Simulation summary

When monoclinic TiHfCN (Pm) (uniaxial strain ε = -0.8% along [001]) is calculated with MACE-MPA-0 (machine-learned potential), the volume is 11.0 Å³ per atom. When tetragonal ZrNb$_2$N$_3$ (I4/mmm) is calculated with MACE-MPA-0 (machine-learned potential), the volume is 11.5 Å³ per atom. When trigonal Sc$_2$Ge$_2$Se$_5$ (P-3m1) is calculated with optB88-vdW (remark: doubtful), the mean electron mass is 1.50 electron masses. We ran PBE on rhombohedral CoIrSi$_4$ (R-3m) and found that its energy of formation is -0.47 eV per atom. When trigonal ordered In$_{0.25}$Ga$_{0.625}$Al$_{0.125}$N (P3m1) (under biaxial strain of +1.6% in the (0001) plane) is calculated with HSE06@PBE, the theoretical smallest direct gap is 1.590 eV. We ran HSE06@PBE on tetragonal ordered Al$_{0.25}$In$_{0.25}$Ga$_{0.5}$As (P-4m2) (uniaxial strain ε = -2.25% along [110]) and found that its theoretical smallest direct gap is 1.038 eV. We ran MACE-MPA-0 (machine-learned potential) on monoclinic ordered Zr$_{0.25}$Hf$_{0.75}$O$_2$ (P2/m) (remark: without LO-TO splitting) and found that its top optical phonon is 745 cm⁻¹. We ran PBE on a 2D sheet of BiSbSeTe$_2$ (in-plane strain: +2%, biaxial) (remark: doubtful) and found that its electron affinity is 4.85 eV. We ran optB88-vdW on a 2D sheet of tungsten(IV) sulfide (constrained to the WSe$_2$ lattice) and found that its theoretical smallest direct gap is 1.340 eV. We ran PBE on monoclinic MnZnTe$_2$ (Cm) (under biaxial strain of +0.75% in the (010) plane) and found that its longest distance from Zn to its first shell of neighbours is 2.693 Å and its strain normal to the (010) plane is -0.624 %. When tetragonal K$_2$CdF$_2$Cl$_2$ (P4/mmm) is calculated with LDA, the lowest optical phonon at the zone centre (negative if imaginary) is 32.64 cm⁻¹. When orthorhombic Pb$_3$TiZr$_2$O$_9$ (Cmmm) (under 6 GPa) is calculated with LDA (remark: doubtful), the mean electron mass is 0.34 electron masses. When trigonal Si$_3$P$_4$ (P31c) is calculated with PBEsol, the elastic constant C13 is 32.23 GPa, the elastic constant C33 is 132.0 GPa, the elastic constant C44 is 28.11 GPa, the Poisson's ratio (Hill average) is 0.276, the longitudinal speed of sound in a polycrystal is 6.664 km/s and the transverse speed of sound in a polycrystal is 3.706 km/s. We ran LDA (VWN) on trigonal palladium disulfide (P-3m1) (remark: doubtful: it includes the strain energy of another functional's geometry) and found that its energy relative to the Pbca structure is 26.68 meV/atom. When hexagonal InAu$_2$Sb (P-6m2) is calculated with SevenNet-0 (machine-learned potential) (remark: without LO-TO splitting), the top optical phonon is 106 cm⁻¹. We ran PBE on tetragonal MnCo$_2$O$_4$ (I4$_1$/amd) and found that its theoretical band gap is 0.49 eV. We ran HSEsol on monoclinic GaAlO3 (C2/m) and found that its theoretical smallest direct gap is 5.377 eV. When GaAlO3 (alloy, R-3c) is measured, the band gap is 6.45 eV (film, XPS energy-loss onset). We ran PBEsol on trigonal AlBN$_2$ (P3m1) (remark: doubtful) and found that its mean electron mass is 0.62 electron masses. We ran BLYP on monoclinic ordered BaSn$_{0.5}$Ge$_{0.5}$F$_6$ (C2/m) and found that its hole mass (harmonic mean over directions) is 3.617 m_e. When InF3 (R-3c) (at 10 GPa) is calculated with HSE06@PBE, the theoretical band gap is 6.53 eV. Experimentally, InF3 (R-3c) at ambient pressure has a band gap of 8.2 eV. We ran PET-OMat-S (machine-learned potential) on ilmenite-type manganese metagermanate (R-3) and found that its volume is 10.9 Å³ per atom. In the lab, MnGeO3 (Pbca) shows a volume of 12.20 Å³/atom (diffraction). We ran r2SCAN+SOC on L12 LaPd$_3$ (Pm-3m) and found that its density of states within about 0.2 eV of the Fermi level is 0.230 states/eV per atom, its mean Fermi velocity is 7.906 10⁵ m/s, its shear modulus (Hill average) is 48.06 GPa, its Young's modulus (Hill average) is 127.0 GPa, its elastic constant C11 is 179.2 GPa and its elastic constant C12 is 88.53 GPa. We ran PBEsol on orthorhombic Al$_3$PAs$_2$ (Imm2) and found that its theoretical band gap is 1.28 eV. When rhombohedral HfZnO$_3$ (R32) (uniaxial strain ε = +1.5% along [0001]) is calculated with PBE+U, the hole mass (harmonic mean over directions) is 1.978 m_e. We ran PBE on orthorhombic Cd3SSeTe (Imm2, #44) (+1% biaxial strain in the (001) plane) and found that its energy relative to the unstrained cell is 0.655 meV/atom and its mean in-plane stress, positive in tension is 0.408 GPa. When Heusler MnNi2Sb (Fm-3m) is calculated with PBE, the density of states within about 0.2 eV of the Fermi level is 0.581 states/eV per atom, the mean Fermi velocity is 4.334 10⁵ m/s, the spin polarisation near the Fermi level is -10.80 % and the largest spin moment on one atom is 3.569 μB. We ran r2SCAN on monoclinic InAgO (C2/c) (remark: doubtful: it includes the strain energy of another functional's geometry) and found that its energy of formation is -0.41 eV per atom. We ran MACE-MPA-0 (machine-learned potential) on monoclinic ordered PbSe$_{0.5}$Te$_{0.5}$ (Pm) and found that its volume is 32.8 Å³ per atom. When orthorhombic InGa$_2$P$_3$ (C222) is calculated with r2SCAN, the volume is 22.0 Å³ per atom. We ran GLLB-SC on monoclinic Na$_4$SnO$_3$ (Cc) (under biaxial strain of -2.4% in the (100) plane) and found that its hole mass (harmonic mean over directions) is 2.204 m_e. When γ-trisilicon tetranitride (biaxially strained by +1.5% in the (001) plane, cell otherwise fixed) is calculated with r2SCAN+D3(BJ), the energy relative to the unstrained cell is 8.436 meV/atom and the mean in-plane stress, positive in tension is 10.87 GPa. When orthorhombic lanthanum orthotantalate (under biaxial strain of +3.6% in the (001) plane) is calculated with PBEsol, the lattice constant a is 4.086 Å, the lattice constant b is 15.19 Å, the lattice constant c is 5.438 Å, the density is 7.553 g/cm³, the mean distance to the nearest neighbour is 2.040 Å and the shortest distance from Ta to its first shell of neighbours is 1.924 Å. In the lab, LaTaO4 (Cmc21) shows a = 3.935, b = 14.757, c = 5.633 Å (diffraction, on the paper's own axes).